DFT (PBEsol) gives the neutral V_Ca defect (next to 2 Au and 14 Zn) in Ca3Au2Zn9 in No. 12 (28-atom cell, from the pure elements) an E_form of 2.63 eV.
PET-OMAD-S (machine-learned potential) predicts that Zr4Ag3AuZn8 in No. 44 has a bulk modulus K of 112 GPa.
DFT (PBEsol) predicts that the (11-20) surface of MgPt2Ga in No. 194 (10.6 Å film) has a work function φ of 4.67 eV.
hybrid DFT (HSE06) gives the neutral V_Ta defect in TaPd5Zn4 in No. 123 (40-atom cell, from the pure elements) (remark: doubtful: it includes the strain energy of another functional's geometry) an E_form of 1.84 eV.
DFT (LDA) gives the (100) surface of PdZn3 in I4/mmm (7.4 Å film) a mean density of states in a window of roughly ±0.2 eV centred on E_F of 0.292 states/eV per atom.
HSEsol+SOC gives the (110) surface of Y4N2STe2 in No. 12 (11.1 Å film) an electron affinity (EA) of 3.02 eV.
M05-2X predicts that Mo substituting for W in Ba2WO5 in Pnma (1 in 4) has a theoretical largest energy gap near the Fermi level of 7.108 eV and a theoretical energy gap between occupied and unoccupied states of 7.108 eV. In experiments on undoped Ba2WO5 (Pnma), the band gap is 3.9 eV (powder, UV-vis diffuse reflectance).
r2SCAN+SOC gives the (110) surface of HfZrCSi in No. 123 (7.5 Å film) (remark: doubtful: it includes the strain energy of another functional's geometry) a γ_surf of 1.06 J/m².
DFT (r2SCAN) gives the C_P defect in Hf4FeP in No. 124 (1 in 4) a substitution energy E_sub of 2.82 eV.
hybrid DFT (HSE06) predicts that the (100) surface of La3PdZn in No. 12 (8.2 Å film) has a theoretical E_g of 0.00 eV.
DFT (LDA) gives the Nb_V defect in Ta2V3Mo in No. 166 (1 in 12) (remark: doubtful: the average over energy may be far from the value at the Fermi level itself, and can even change the other way) a mean density of states in a window of roughly ±0.4 eV centred on E_F of 0.758 states/eV per atom.
DFT (r2SCAN) gives a vanadium-for-niobium substitution in HfNb2Fe9 in No. 166 (1 in 6) (remark: doubtful) a mean density of states in a window of roughly ±0.4 eV centred on E_F of 0.710 states/eV per atom, a spin polarization around the Fermi energy of -5.29 %, a total spin magnetic moment of the cell of 53.95 μ_B and a largest single-site spin moment (m_max) of 2.603 μ_B.